Computed values

Calculations on the (001) surface of SrTh2H6 (P4/nmm) with r2SCAN yield a work function of 1.84 eV. With r2SCAN+rVV10, we obtain for In$_3$SbS$_4$ (P1, no. 1) (non-spin-polarized) an energy of formation of -0.50 eV per atom. Calculations on BiTaO$_5$ (Cc, no. 9) with G0W0 with spin-orbit coupling yield a calculated band gap of 2.21 eV. With r2SCAN, we obtain for TaMoCo$_4$Zn$_2$ (P4/mmm, no. 123) a calculated band gap of 0.00 eV. With r2SCAN+rVV10, we obtain for Sc2SiTe5 (P21/c) (no spin) an energy of formation of -0.87 eV per atom. Calculations on MgFe$_2$Al$_2$GeV$_2$O$_{12}$ (R3, no. 146) with r2SCAN+U yield a shear modulus of 96 GPa and a Young's modulus of 251 GPa. With PBEsol, we obtain for Zr$_2$Fe$_2$Sn (P4/mbm, no. 127) a density of 8.09 g/cm³, an energy above competing phases of 144 meV/atom and a states at Fermi level of 0.90 per eV per atom. With r2SCAN+U, we obtain for Cr$_2$Mo$_4$O$_9$ (Pbcn, no. 60) a bulk modulus of 216 GPa. With r2SCAN, we obtain for ScIn$_2$S$_4$ (Imma, no. 74) a bulk modulus of 63 GPa. With r2SCAN, we obtain for Ca2Pd5Au2Bi (P4/mbm) a volume of 19.4 Å³ per atom. With r2SCAN+U, we obtain for Cu2FeF6 (P21/c) an energy above competing phases of 22 meV/atom. Calculations on IrSF (C2/m, no. 12) with r2SCAN+rVV10 yield a density of 9.76 g/cm³, an energy above competing phases of -41 meV/atom and a cohesive energy of 4.90 eV/atom. Calculations on SmRu$_2$Al$_{10}$ (Cmcm, no. 63) with r2SCAN yield an energy of formation of -0.57 eV per atom. With r2SCAN, we obtain for the ZrNb$_2$Fe$_5$ (10$\bar{1}$0) surface (P6$_3$mc, no. 186) a surface energy of 2.45 J/m². With r2SCAN+rVV10, we obtain for TiTeF$_8$ (P2$_1$/c, no. 14) a density of 3.95 g/cm³, an energy above competing phases of -14 meV/atom and a cohesive energy of 4.43 eV/atom. With r2SCAN+U, we obtain for MnRhZrO5 (Cc) a calculated band gap of 0.28 eV. With r2SCAN, we obtain for SrCuO (Cmcm, no. 63) a density of 6.02 g/cm³, an energy above competing phases of 28 meV/atom, a cohesive energy of 4.80 eV/atom and a states at Fermi level of 0.10 per eV per atom. With r2SCAN, we obtain for AlZr$_3$N$_5$ (C2/m, no. 12) a net moment of 0.00 μB per atom. With r2SCAN, we obtain for CaZn$_2$O$_3$ (P3m1, no. 156) an energy of formation of -2.12 eV per atom. Calculations on beta-trimagnesium diarsenide with r2SCAN yield a volume of 21.2 Å³ per atom. As measured, Mg3As2 (Pn-3m) has a volume of 22.70 Å³/atom (diffraction). With r2SCAN, we obtain for InSi (P$\bar{1}$, no. 2) a volume of 23.2 Å³ per atom. With r2SCAN, we obtain for SiO (silicon(II) oxide) (C2, no. 5) an energy of formation of -2.22 eV per atom. In experiments on SiO (amorphous), the formation enthalpy is -445.6 kJ/mol (298 K, recalculated from heats of solution; sublimed and condensed at 900 C, HF solution calorimetry). With r2SCAN, we obtain for Sc$_6$Ni$_8$Ir$_8$Si$_7$ (Fm$\bar{3}$m, no. 225) a density of 10.27 g/cm³, an energy above competing phases of 15 meV/atom and a states at Fermi level of 0.47 per eV per atom. With derived from diffusion Monte Carlo on cohesion (with LDA's fixed nodes) and from the RPA on formation and cohesion (on r2SCAN's orbitals), we obtain for B$_6$As (boron subarsenide) (Cmcm, no. 63) a shortfall of the RPA's cohesive energy of 0.38 eV per atom.